Calculated properties

At the r2SCAN level, MgCdHfGeO6 (#146) shows a heat of formation of -2.6 eV/atom. According to PBE, GaAlN2 (Pmc21) has a hole effective mass mh* harmonically averaged over directions of 0.593 mₑ. According to PBE, a 2D sheet of BiGe2SbS5 (remark: doubtful) has an E_vac − E_CBM of 5.0 eV. At the r2SCAN level, open-framework silicon (Si24) (#63) (remark: without LO-TO splitting) shows a highest Γ-point phonon frequency of 535 cm-1. In the lab, Si (Fd-3m) shows a highest zone-centre phonon of 521 cm⁻¹ (at room temperature, by Raman spectroscopy). According to PBE, ordered Ge0.5Si2Sn0.5C2 (#44) ((001) plane strained biaxially by -1.5%) (remark: doubtful: the k-mesh, or the interpolation on it, may be too coarse) has a density of states within about 0.2 eV of the Fermi energy of 0.145 states/eV per atom. At the PBEsol level, rock-salt AlP (Fm-3m) shows a density of states within about 0.2 eV of the Fermi energy of 0.330 states/eV per atom, an average electron speed at the Fermi level of 6.637 10⁵ m/s and an energy difference ΔE with respect to the wurtzite phase of 201.9 meV/atom. According to GFN1-xTB (tight binding), AlB3N4 (#25) (at p = 3 GPa) has a volume of 10 Å^3/atom. At the mBJ level, ilmenite-type manganese metastannate (+3% biaxial strain in (0001), no Poisson relaxation) shows a maximum atom-resolved spin moment of 4.627 μ_B. At the PET-OMat-S (machine-learned potential) level, Mn6CuAlC2 (#123) (remark: without LO-TO splitting) shows a highest Γ-point phonon frequency of 718 cm-1. At the PBEsol level, HfRu2TiO8 (Pmm2) (on the lattice of HfZr2TiO8) shows an average nearest-neighbour interatomic distance of 2.088 Å and a Ru-site bond length averaged over the 4 nearest neighbours of 2.107 Å. According to GFN1-xTB (tight binding), ordered Sn0.125Ge0.625Si0.25 (#156) (P3m1 site ordering, fraction of unlike pairs = 20%) has a density of states within about 0.4 eV of the Fermi energy of 0.106 states/eV per atom. According to rev-vdW-DF2, Ga2BiBr (#160) has a hole effective mass mh* harmonically averaged over directions of 0.143 mₑ. According to PBE, SnGe5Se2Te4 (#8) has a heat of formation of -0.2 eV/atom. According to GFN1-xTB (tight binding), aluminum arsenide (uniaxial strain ε = -0.75% along [111]) (remark: without LO-TO splitting) has a highest Γ-point phonon frequency of 342 cm-1. In experiments on unstrained AlAs (zinc blende, F-43m), the highest zone-centre phonon is 363 cm⁻¹ (Raman). At the r2SCAN level, rhodochrosite (manganese carbonate) (#167) ((10-10) plane strained biaxially by +1%) shows a maximum atom-resolved spin moment of 4.568 μ_B, an E_strained − E_unstrained of 0.883 meV/atom and an average of the two in-plane principal stresses (tension taken as positive) of 1.659 GPa. Experiment gives unstrained MnCO3 (calcite, R-3c) an ordered moment of 5 μB (for Mn). According to PBEsol, In3AlSb4 (Pmm2) (+0.75% biaxial strain in the (100) plane) has a maximum first-shell bond length around indium of 2.832 Å and an out-of-plane strain normal to (100) of -0.501 %. At the PBE level, ordered W0.5Mo0.5O3 (#99) (remark: doubtful: the gap is so narrow that the bands may be inverted) shows a hole effective mass mh* harmonically averaged over directions of 1.675 mₑ. At the rSCAN level, a 2D sheet of tin monoxide (in-plane uniaxial ε = +1%, ⊥ shortest lattice translation) (remark: doubtful: it relaxed to a cell whose proportions differ from the given one's by over 8%) shows an E_vac − E_CBM of 2.8 eV. At the GW (G0W0@PBE) level, GaAl2As3 (#156) shows a calculated minimum direct band gap of 1.722 eV. At the PBEsol level, Ta2TiVC4 (#47) ((010) plane strained biaxially by -1.6%) shows a maximum first-shell bond length around carbon of 2.183 Å and an out-of-plane strain normal to (010) of 0.526 %. According to PET-OMat-S (machine-learned potential), Sn2PbSeTe2 (#156) has a Hill shear modulus of 13.55 GPa, a Hill-averaged Young's modulus of 35.23 GPa, an elastic stiffness c11 of 58.58 GPa, an elastic stiffness c12 of 19.79 GPa, an elastic stiffness c13 of 22.67 GPa and an elastic stiffness c33 of 30.18 GPa. According to r2SCAN, ordered ZnSe0.5Te0.5 (#160) ((0001) plane strained biaxially by +1.5%) has a lowest zone-centre optic mode frequency (negative when imaginary) of 49.63 cm-1. At the rev-vdW-DF2 level, InBN2 (#12) (remark: doubtful: the gap is so narrow that the bands may be crossed or inverted) shows a calculated energy gap of 0.1 eV. At the PBEsol+D3 level, CuGaBTe4 (#82) (remark: doubtful: it includes the strain energy of another functional's geometry) shows a heat of formation of 0.0 eV/atom.